DFT results

| crystal | space group | case | method | remark | result | experiment |
|---|---|---|---|---|---|---|
| Bi2CuTiV4 | I4/mcm | - | DFT-PBE | - | unit-cell parameter a 10.49 Å; cell parameter along the c axis 4.951 Å | - |
| HgMgSeTe | R3m | uniaxial ε_[1-100] = -4.5%, ε_⊥ = 0 | HSE06@PBE | - | theoretical minimum direct band gap 0.921 eV | - |
| As2In6P3Sb | P31m | +1% equibiaxial strain in (0001) | PET-MAD-S 1.6 (machine-learned potential) | - | strain energy per atom 2.047 meV/atom; mean in-plane stress (negative in compression) 1.155 GPa | - |
| GeTe | - | 2D sheet | HSE06@PBE | - | E_vac − E_CBM 3.2 eV | - |
| PtSiV | F-43m | - | SevenNet-l3i5 (machine-learned potential) | - | enthalpy of formation -0.5 eV atom⁻¹ | - |
| Cu2O8SSe | Amm2 | - | DFT-HSE06 | - | largest atomic spin magnetic moment 0.816 Bohr magnetons | - |
| Rb2LiV3F12 | R-3m | - | PBE+U | - | net magnetic moment μ 0.3 μ_B/atom | - |
| Al2N3Ru | Pmmn | - | MACE-MPA-0 (machine-learned potential) | - | enthalpy of formation -0.6 eV atom⁻¹ | - |
| CuO3Ta | R-3c | - | DFT-HSE06 | - | theoretical band gap 2.0 eV | band gap = 2.23 eV (powder, diffuse reflectance) |
| Ag2GaInS4 | I-4 | -2.4% strain applied along the [001] axis | DFT-PBE | - | strain energy per atom 1.269 meV/atom; uniaxial stress σ (positive in tension) -0.671 GPa | - |
| HfO8Zr3 | C222 | - | DFT-r2SCAN | - | unit-cell parameter a 5.665 Å; b lattice parameter 10.65 Å; cell parameter along the c axis 5.665 Å; mass density 5.637 g/cm^3; average nearest-neighbor distance 2.065 Å | - |
| Hf3Mo3Sn2 | R32 | +2.4% equibiaxial strain in (11-20) | DFT-PBEsol | - | N(E) within ~0.2 eV of E_F 1.021 states/eV per atom; strain energy per atom 12.62 meV/atom; mean in-plane stress (negative in compression) 4.530 GPa | - |
| Mg2CrMoO8 | Amm2 | - | DFT-PBE | - | hole conductivity effective mass (directional harmonic mean) 2.500 mₑ | - |
| NbOSe | Cmmm | - | LAK | - | N(E) within ~0.2 eV of E_F 0.466 states/eV per atom | - |
| grattarolaite (Fe3O7P) | - | - | DFT-PBEsol | not the ground state | enthalpy of formation -1.5 eV atom⁻¹ | - |
| GeO8SiTaY | I-4m2 | - | DFT-r2SCAN | - | mean atomic volume 11 Å3/atom | - |